At the DFT-PBE level, delta′-NbN [P63/mmc, #194] shows a crystal density of 8.259 g/cc, an average nearest-neighbor distance ⟨dNN⟩ of 2.216 angstrom, a lattice parameter a of 2.984 angstrom, a c lattice constant of 5.574 angstrom and a shortest Nb nearest-neighbor distance of 2.216 angstrom. As measured, it has a = 2.97, c = 5.55 Å (δ'). As measured, NbN (hexagonal) has a density of 8.4 g/cm³.

At the r2SCAN0 level, 3R-MoSe2 shows a calculated lowest direct band-gap energy E_dir of 2.718 eV. Experiment gives MoSe2 (P63/mmc) a smallest direct gap of 1.54 eV (spectroscopic ellipsometry).

According to DFT-r2SCAN, V2ZnRb2O7 [Cc, #9] has a maximum spin magnetic moment on a single atom of 0.000 μ_B.

According to DFT-PBEsol, PdNiGe2 [Pmn21] (-1% uniaxial strain along [001]) has a lattice parameter a of 3.536 angstrom, a lattice parameter b of 5.547 angstrom, a c lattice constant of 5.919 angstrom, a crystal density of 8.878 g/cc, an average nearest-neighbor distance ⟨dNN⟩ of 2.403 angstrom and a shortest Pd–X distance (X in the first shell) of 2.397 angstrom.

According to DFT-PBE, Ni3Pd2PtSi3 [Amm2, #38] (-0.8% biaxial strain parallel to (010)) has a cell volume per atom of 13 Å3/atom.

At the MACE-MPA-0 (machine-learned potential) level, Cu2Ir [I4/mmm, #139] shows a second-order elastic constant C44 of 98.54 GPa, an isotropic Poisson ratio (VRH) of 0.363, an aggregate compressional wave velocity VP of 4.219 km/s, a vt (polycrystal) of 1.958 km/s and a θD from elastic constants of 279.6 K.

According to DFT-PBEsol, InNb3N4 [Pm-3m, #221] has a crystal density of 8.447 g/cc, an average nearest-neighbor distance ⟨dNN⟩ of 2.227 angstrom, a lattice parameter a of 4.454 angstrom and a mean Nb-site bond distance (CN = 6) of 2.227 angstrom.

According to rev-vdW-DF2, P-AuBr (-1.6% biaxial strain parallel to (001)) has an E_strain of 1.887 meV atom⁻¹ and an average of the two in-plane principal stresses (tension taken as positive) of -0.735 GPa.

At the DFT-PBEsol level, Cu3Ni [R-3m, #166] (-2% biaxial strain parallel to (0001)) shows a calculated band gap of 0.0 eV. In experiments on unstrained Cu0.75Ni0.25 (alloy, Fm-3m), the band gap is 0 eV (metallic, no gap).

At the PBE0 level, Zn3PbSeSTe2 [Cm, #8] (constrained to the CdZn3SeSTe2 lattice) shows a calculated band gap of 1.8 eV.

At the PET-OMAD-S (machine-learned potential) level, AlMg7 [P-6m2, #187] shows an E_f of 0.0 eV per atom.

At the LDA+U level, VHf3S8 [P-3m1, #164] (-1% biaxial strain parallel to (0001)) shows a maximum spin magnetic moment on a single atom of 1.670 μ_B.